Computed values

HSE12s gives the (001) surface plane of silver(I) tellurite [P2_1/c] (t_film = 3.6 Å) a calculated band gap of 3.30 eV.
PBEsol predicts that a neutral Si-on-Sn antisite (site 1 of 2) in SnSi6 [Cm] (42-atom cell, Sn-rich) has a defect formation energy of -0.77 eV.
mBEEF gives CrB-type nickel monoboride a density of states within about 0.4 eV of the Fermi level of 0.291 states/eV per atom.
r2SCAN+rVV10 predicts that the (110) surface plane of Mn4Co3Ni [P4/mmm] (t_film = 4.0 Å) has a density of states within about 0.2 eV of the Fermi level of 0.651 states/eV per atom, a spin polarisation near the Fermi level of -48.79 % and a largest spin moment on one atom of 4.112 μB.
r2SCAN+rVV10 gives GeBi2Te4 [C2/m] a volume of 32.6 Å³/atom. In experiments on GeBi2Te4 (R-3m), the volume is 29.61 Å³/atom (diffraction).
MACE-MPA-0 (machine-learned potential) predicts that Sr2CaMg3 [P4/mmm] has a bulk modulus of 21 GPa.
PBEsol gives NiBi [Cmcm] a volume of 18.3 Å³/atom.
PET-MAD-S 1.6 (machine-learned potential) gives a neutral Tl vacancy (site 1 of 2) in NaTl3Br4 [Cmmm] (32-atom cell, from the pure elements) a defect formation energy of 1.33 eV.
mBEEF gives the (001) surface of BiRhO3 [Pnma] (10.6 Å film) (remark: doubtful: the cells may differ in a second way, such as a distortion that only some of them made, so their differences needn't come from the stated change) an ionization energy of 5.00 eV.
PBEsol predicts that ScZrRuCo [P4mm] has a transverse speed of sound in a polycrystal of 2.994 km/s and an elastic Debye temperature of 397.2 K.
HSE06 predicts that the (10-10) surface plane of PtNi3 [R-3m] (t_film = 4.5 Å) has a calculated band gap of 0.00 eV.
r2SCAN predicts that TbCoC [P4_2/mmc] has a density of states within about 0.4 eV of the Fermi level of 0.755 states/eV per atom, a spin polarisation near the Fermi level of -56.24 % and a largest spin moment on one atom of 5.888 μB.